First-principles data

Compound	Symmetry	Theory	ΔH_f [eV per atom]	experiment
chalcopyrite CdSnAs2	I-42d	DFT-HSE06	-0.19	formation enthalpy -60.7 kJ/mol
monoclinic Ge₂Si₁₃	P2₁/m, #11	DFT-HSE06	0.02	-
K4MgSi2Se2	P-42m	r2SCAN+rVV10	-0.73	-
ramsdellite TiO₂	-	r2SCAN+U	-3.24	TiO2 (rutile, P42/mnm): formation enthalpy -945 kJ/mol (298 K)
cubic Sr₄Al₆O₁₃	I-43m, #217	r2SCAN+rVV10	-3.29	-
BIBO (BiB₃O₆)	-	DFT-r2SCAN	-2.29	-
tetragonal Zn₁₅PbSn₈Si₈As₃₂	P-4, #81	r2SCANh	-0.24	-
Li2HgGeSe4	Pna21	r2SCAN+rVV10	-0.75	-
cubic NaTaO3	Pm-3m	DFT-r2SCAN	-2.88	NaTaO3 (orthorhombic perovskite, Pnma): formation enthalpy -1378 kJ/mol (powder, 298 K, oxide melt solution calorimetry with thermochemical cycle)
CsK3SeS	R-3m	DFT-HSE06	-1.15	-
tetragonal Er₈Os₅Cu₃	P4/mmm, #123	DFT-r2SCAN	-0.32	-
rhombohedral Sr₅Pt₂Cu₂Sb₄Cl₂	R-3m, #166	r2SCAN+rVV10	-1.32	-
triclinic CuRe₂O₈	P-1, #2	r2SCAN+U+rVV10	-1.59	-
rhombohedral NaTi₃VO₃	R3m, #160	r2SCAN+rVV10	-2.07	-
tetragonal ZnAs₂O₄	P4₂/mbc, #135	r2SCAN+rVV10	-1.42	-
monoclinic TlCu₆Pd₂₅S₁₄	Cm, #8	DFT-r2SCAN	-0.30	-
monoclinic TlCa₁₅ScSi₇O₃₂	Pm, #6	PBE0	-3.06	-
orthorhombic LaFe₂O₅	Pbam, #55	r2SCAN+U	-2.28	-
BiHf23O48	F222	DFT-r2SCAN	-3.63	-
tetragonal RhPt₂Cu	P4/mmm, #123	DFT-r2SCAN	-0.10	-
orthorhombic NaCo₂S₂	Pnma, #62	DFT-r2SCAN	-0.61	-
hexagonal Zr₃Nb₂Ga₃	P6₃/mcm, #193	DFT-r2SCAN	-0.57	-
Li2CuP	F-43m	DFT-HSE06	-0.58	-
trigonal Ni₈CoGe₇Te₈O₄₈	P312, #149	r2SCAN+U	-1.39	-
Lu3RhZn2N	Fd-3m	DFT-PBEsol	-0.90	-
orthorhombic ZnNi₄O₆	Cmcm, #63	DFT-r2SCAN	-1.16	-
KCuSe	P63/mmc	DFT-r2SCAN	-0.81	-
half-Heusler LiMgAs	-	r2SCAN+rVV10	-0.89	-
monoclinic Na₂GaIO₆	P2₁/c, #14	DFT-r2SCAN	-1.31	-
cubic Ho₃Ni₆Ge₂	Im-3m, #229	DFT-r2SCAN	-0.61	-
tetragonal Zn₂AsI	I-42d, #122	DFT-r2SCAN	-0.41	-
monoclinic Ni₂TiSi₂O₈	P2₁, #4	r2SCAN+U	-2.52	-